First-principles data

v2-sregTM gives Pt7Zr (Fm-3m, cubic) (+3% uniaxial strain along [111]) a D(E) averaged from about 0.2 eV below to about 0.2 eV above EF of 0.972 states/eV per atom.
r²SCAN gives SnV3C (Cmcm, orthorhombic) a formation energy of -0.35 eV per atom.
GGA-PBEsol gives WTa3As4 (Cm, monoclinic) a D(E) averaged from about 0.4 eV below to about 0.4 eV above EF of 0.423 states/eV per atom and an energy relative to the Cc ordering of -0.051 meV atom⁻¹.
MS0 predicts that Ni3ZrGe2Si2 (Pm, monoclinic) (remark: doubtful: it includes the strain energy of another functional's geometry) has a formation energy of -0.30 eV per atom.
PET-OMat-S (machine-learned potential) predicts that MnAl4CuSe8 (R3m, rhombohedral) has an elastic constant C44 of 23.89 GPa, an isotropic Poisson ratio (VRH) of 0.319, a vL (polycrystal) of 4.756 km/s, a transverse sound velocity vt of the polycrystalline aggregate of 2.451 km/s and a θD from the mean sound velocity of 294.4 K.
PET-MAD-S 1.6 (machine-learned potential) predicts that Mo3TaTe8 (Imm2, orthorhombic) (remark: doubtful: it includes the strain energy of another functional's geometry) has a formation energy of -0.34 eV per atom.
r²SCAN+rVV10 predicts that InCr2VB4 (Pmmm, orthorhombic) has a D(E) averaged from about 0.2 eV below to about 0.2 eV above EF of 0.484 states/eV per atom.
MACE-MPA-0 (machine-learned potential) gives Cu4CoTi (F-43m, cubic) a bulk modulus B of 149 GPa.
GGA-PBEsol gives VO2 (Pnnm) (on the lattice of MnO2) a magnetic moment per atom of 0.33 μB/atom.
r²SCAN gives In2AlSb3 (Imm2, orthorhombic) (-2% uniaxial strain along [100]) an a-axis lattice constant of 5.858 Å, a lattice parameter b of 35.36 Å, a cell length c of 6.102 Å, a theoretical density of 6.536 g/cm³, an avg. NN distance rNN of 2.909 Å and a shortest Al nearest-neighbour distance of 2.804 Å.
GGA-PBEsol predicts that Cd3BeS2Te2 (R3m, rhombohedral) (remark: doubtful: the gap is so narrow that the bands may be crossed or inverted) has a calculated energy band gap of 0.09 eV.
HSEsol gives BaInTe2F (P4/mmm) a calculated energy band gap of 0.00 eV.
GGA-PBEsol predicts that HfTaO4 (P4/nmm) has a formation energy of -3.01 eV per atom.
HSE predicts that Ga2Al4P5As (P3m1) (-4.5% biaxial strain in the (0001) plane) has a calculated energy band gap of 1.36 eV.
MACE-MPA-0 (machine-learned potential) gives In2PdNi2 (P3m1, trigonal) (on the lattice of Ni2CuIn2) an elastic constant C44 of 33.44 GPa, an isotropic Poisson ratio (VRH) of 0.367, a vL (polycrystal) of 4.354 km/s, a transverse sound velocity vt of the polycrystalline aggregate of 1.994 km/s and a θD from the mean sound velocity of 262.9 K.
HSE gives MnTe (P63/mmc) (remark: not the ground state) a maximum site-projected spin moment of 4.286 Bohr magnetons. As measured, MnTe (P63/mmc) has an ordered moment of 4.62 μB (for Mn, at 2 K, by neutron diffraction, on a single crystal).
GGA-PBEsol gives Tc2Ba6N6O (R-3, rhombohedral) (remark: doubtful) a formation energy of -0.96 eV per atom.
GGA-PBEsol predicts that Nb4CrCuB4 (P4/m) has a D(E) averaged from about 0.2 eV below to about 0.2 eV above EF of 0.243 states/eV per atom.
LDA predicts that MnBiCu2Se4 (I-42m, tetragonal) (on the lattice of Cu2InMnSe4) has a magnetic moment per atom of 0.50 μB/atom.
PBEsol+SOC gives InZn2MnN (P4/mmm, tetragonal) a magnetic moment per atom of 0.60 μB/atom.
LDA gives NbTaV2O8 (Pnc2, orthorhombic) (at 12 GPa) a magnetic moment per atom of 0.29 μB/atom.
mTASK predicts that C6H3I3 (P212121, orthorhombic) (at 3 GPa) has an effective mass of electrons of 1.25 m0.
DD-RSH-CAM predicts that barium stannate (R-3, rhombohedral) (at 15 GPa) has a calculated lowest direct bandgap of 6.611 eV. Measurements on BaSnO3 (cubic perovskite, Pm-3m) at ambient pressure find a smallest direct gap of 3.57 eV (single crystal, 300 K, STEM-EELS).
r²SCAN predicts that AlSrB2O6 (R-3, rhombohedral) (at 2 GPa) has a V/N of 10.6 Å^3/atom.